| compound | space group | case | functional | remark | result | observed |
|---|---|---|---|---|---|---|
| La2NiCuSi4 | Amm2 | +1.2% biaxial strain in the (001) plane | r2SCAN | - | unit cell dimension a 4.151 Å; b lattice parameter 4.301 Å; unit-cell edge length c 16.65 Å; mass per unit volume 5.726 g/cm3; mean nearest-neighbour distance 2.557 Å; min. Cu–1NN distance 2.374 Å | - |
| NbIr | P4/mmm | -1% uniaxial strain along [001] | r2SCAN | - | average volume per atom 15.8 Å^3/atom | unstrained NbIr (P4/mmm): volume = 15.66 Å³/atom (diffraction) |
| Gd2InO2 | I4/mmm, no. 139 | - | MVS | - | magnetization M 2.66 Bohr magnetons per atom | - |
| Cu3VO4 | P-3m1, no. 164 | - | vdW-DF3-opt1 | - | calculated band gap 1.08 eV | Cu3VO4 (I-42m): optical gap = 1.17 eV (roughly, at an unstated temperature, by diffuse reflectance, on a powder) |
| Co2Ir2CuRu2 | Pm, no. 6 | - | r2SCAN | - | formation energy per atom 0.16 eV/atom | - |
| SrCuF4 | Cmcm | - | PBEsol | - | average volume per atom 13.5 Å^3/atom | SrCuF4 (I4/mcm): volume = 14.16 Å³/atom (diffraction) |
| Hg2Zn3Se3Te2 | Cm, no. 8 | - | PBEsol | - | formation energy per atom -0.38 eV/atom | - |
| Mg3Y3Au2Cu | P-62m, no. 189 | - | PBEsol | - | calculated band gap 0.00 eV | - |
| scheelite-type SrMoO4 | I41/a | at 16 GPa | PBEsol | doubtful: two programs disagree under PBEsol | directionally averaged hole effective mass (harmonic mean) 2.207 mₑ | - |
| KScC2O6 | R-3, no. 148 | at the lattice parameters of KTlC2O6 | HSE06 | doubtful | directionally averaged hole effective mass (harmonic mean) 3.410 mₑ | - |
| Ni3Ir2Si5 | C2/m | - | PBEsol | - | formation energy per atom -0.41 eV/atom | - |
| CS2 | Cmce | -1.6% biaxial strain in the (001) plane | CAM-B3LYP | - | calculated Eg^dir 7.089 eV; median photon energy of the optical transitions 8.460 eV | - |
| NiOF3 | C2/m | -2.4% uniaxial strain along [010], other dimensions held | rVV10 | doubtful: the cell isn't fully relaxed | largest atomic spin magnetic moment 1.887 Bohr magnetons; E(ε) − E(0) 2.588 meV atom⁻¹; uniaxial stress (tension positive) -2.881 GPa | - |
| Y3Ag4Al2 | C2/m, no. 12 | - | PBEsol | - | average volume per atom 21.0 Å^3/atom | - |
| KAgHgS2 | C2/m, no. 12 | - | HLE16 | - | calculated Eg^dir 1.489 eV | - |
| Li2Si3O7 | Pbcm, no. 57 | - | PBEsol | doubtful | directionally averaged hole effective mass (harmonic mean) 4.491 mₑ | - |
| WAu7 | I4/mmm | - | r2SCAN | doubtful: it includes the strain energy of another functional's geometry | formation energy per atom 0.32 eV/atom | - |
| C8H18N4O6 | P21/c, no. 14 | pressure: 0.5 GPa | rVV10 | doubtful | electron effective mass m* 4.30 mₑ | - |
| CsRbO8BrCl | R3m | - | rMGGAC | - | photon energy at which the absorption coefficient reaches 10 μm⁻¹ 6.613 eV; reflectivity at 589 nm 4.712 %; RI at 589 nm 1.554; optical constant k at λ = 589 nm 0.000; RI at 193 nm 1.897; optical constant k at λ = 193 nm 0.018 | - |
| C5H5N3O | P-1, no. 2 | - | HSE06+D3 | - | average volume per atom 9.5 Å^3/atom | volume = 9.62 Å³/atom (122 K, diffraction) |
| ScWO4 | Cmmm, no. 65 | - | PBEsol | - | DOS near EF (about ±0.2 eV) 0.342 states/eV per atom; Hill-averaged shear modulus GH 88.27 GPa; E_VRH 232.8 GPa; polycrystalline Poisson's ratio ν (Hill average) 0.319; longitudinal wave velocity of the polycrystalline aggregate 6.858 km s⁻¹; vt (polycrystal) 3.539 km s⁻¹ | - |
| WMoS3Te | - | atomically thin sheet, biaxially strained in plane by +0.8% | Stillinger-Weber (force field) | - | E(ε) − E(0) 1.504 meV atom⁻¹; average in-plane stress σ2D (+ tensile, − compressive) 0.978 N/m | - |
| SiBi4Te7 | P-3m1, no. 164 | pressure: 2 GPa | rev-vdW-DF2 | - | average volume per atom 31.4 Å^3/atom | - |
| CaFeRhP2 | F222, no. 22 | F222-ordered | PBEsol | doubtful: it relaxed to a cell whose proportions differ from the given one's by over 8% | average volume per atom 14.6 Å^3/atom | - |